Q: What does DFT-LDA give for HfNi2Ga intermetallic [No. 225]?
A: The cell volume per atom is 13.1 Å³ per atom.
Experimentally, it has a volume of 13.81 Å³/atom (diffraction).

Task: estimate the r²SCAN result for the strontium indium gallium silicide Sr6In2GaSi3 [No. 5].
Answer: cell volume per atom 31.2 Å³ per atom

Q: What does GGA-PBEsol give for KNaZrCl6 [I-4]?
A: The cell volume per atom is 26.8 Å³ per atom.

Q: What does HSE give for BaRuIn3 intermetallic [No. 221]?
A: The cell volume per atom is 27.7 Å³ per atom.

Q: What does CHGNet 0.3.0 (machine-learned potential) give for F2 Mn2 O1 Sr2 Te2 [No. 139] (-0.5% [110] uniaxial strain)?
A: The cell volume per atom is 21.8 Å³ per atom.

Task: estimate the rVV10 result for ScLaCuGa intermetallic [No. 216].
Answer: cell volume per atom 22.7 Å³ per atom

Q: What does MS1 give for thortveitite-type scandium disilicate ((001) biaxial strain, ε = +2.4%)?
A: The cell volume per atom is 12.0 Å³ per atom.
Experiment gives unstrained Sc2Si2O7 (C2/m) a volume of 11.47 Å³/atom (diffraction).

Q: What does PET-OMat-S (machine-learned potential) give for the potassium thallium lead iodide KTlPbI4 [No. 8]?
A: The cell volume per atom is 45.9 Å³ per atom.

Task: estimate the GGA-PBEsol result for tetragonal PbTiO3 [P4mm].
Answer: cell volume per atom 12.7 Å³ per atom
Experiment gives it a volume of 12.62 Å³/atom (298 K, diffraction).

Q: What does SevenNet-l3i5 (machine-learned potential) give for the iridium aluminum oxide IrAlO4 [No. 109]?
A: The cell volume per atom is 10.1 Å³ per atom.

Q: What does PET-OMat-S (machine-learned potential) give for Ag1 Sc1 Si1 Sn1 [No. 47]?
A: The cell volume per atom is 19.5 Å³ per atom.

Q: What does MACE-MPA-0 (machine-learned potential) give for Au2 Ge1 Se3 [No. 9]?
A: The cell volume per atom is 26.0 Å³ per atom.

Task: estimate the WC result for LiTaOsPb intermetallic [No. 216].
Answer: cell volume per atom 16.3 Å³ per atom

Task: estimate the PET-OMat-S (machine-learned potential) result for Pb1 S1 Se1 Sn1 [No. 25].
Answer: cell volume per atom 27.8 Å³ per atom

Task: estimate the r²SCAN result for the potassium sodium lanthanum iodide KNa2LaI6 [No. 146].
Answer: cell volume per atom 43.6 Å³ per atom

Task: estimate the rVV10 result for Br2 H1 In1 [No. 194].
Answer: cell volume per atom 21.7 Å³ per atom

Task: estimate the PET-MAD-S 1.6 (machine-learned potential) result for V2ZnCu intermetallic [No. 99].
Answer: cell volume per atom 13.1 Å³ per atom

Task: estimate the HISS result for Al5 Bi1 P3 Sb1 [No. 160].
Answer: cell volume per atom 23.9 Å³ per atom

Task: estimate the r²SCAN+SOC result for Ta5W intermetallic [No. 65].
Answer: cell volume per atom 17.6 Å³ per atom

Q: What does HSE give for the gold silver bromide AuAgBr6 [No. 148]?
A: The cell volume per atom is 29.7 Å³ per atom.

Q: What does BLYP give for the calcium tin telluride CaSn2Te3 [No. 164]?
A: The cell volume per atom is 35.7 Å³ per atom.

Q: What does r²SCAN give for Ta3WCo2 intermetallic [No. 42]?
A: The cell volume per atom is 14.9 Å³ per atom.

Q: What does HSE give for LiHg2TlSe2S2 [C2]?
A: The cell volume per atom is 26.5 Å³ per atom.

Q: What does DFT-LDA give for As1 Ga2 N1 [No. 160] (at 3 GPa)?
A: The cell volume per atom is 15.9 Å³ per atom.

Q: What does GGA-PBEsol give for hcp Cd [P63/mmc]?
A: The cell volume per atom is 21.1 Å³ per atom.
Experimentally, Cd (P63/mmc) has a volume of 21.59 Å³/atom (diffraction).

Task: estimate the HSE result for the strontium palladium oxide SrPdO3 [No. 186].
Answer: cell volume per atom 14.0 Å³ per atom

Q: What does PBEsol+D3 give for F1 Mg1 O1 [No. 12]?
A: The cell volume per atom is 9.7 Å³ per atom.

Task: estimate the r²SCAN result for the tantalum vanadium carbide TaV2C3 [No. 187] (remark: doubtful).
Answer: cell volume per atom 10.1 Å³ per atom

Task: estimate the GGA-PBEsol result for TiP-type ZrAs [P63/mmc].
Answer: cell volume per atom 19.9 Å³ per atom
In experiments on it, the volume is 20.16 Å³/atom (diffraction).

Q: What does HSEsol give for the lanthanum iron germanide LaFe2Ge2 [No. 139] (+1.6% [100] uniaxial strain)?
A: The cell volume per atom is 16.6 Å³ per atom.

Q: What does GFN1-xTB (tight binding) give for the tin silicide SnSi2 [No. 141] ((110) biaxial strain, ε = -0.8%)?
A: The cell volume per atom is 24.8 Å³ per atom.

Task: estimate the PET-OMat-S (machine-learned potential) result for Li2MgZnH6 [R3] (at 3 GPa).
Answer: cell volume per atom 8.4 Å³ per atom